When monoclinic HfO2 [P2_1/c] is calculated with DFT (PBEsol), the atomic volume is 11 Å3/atom. In experiments on it, the volume is 11.53 Å³/atom (diffraction).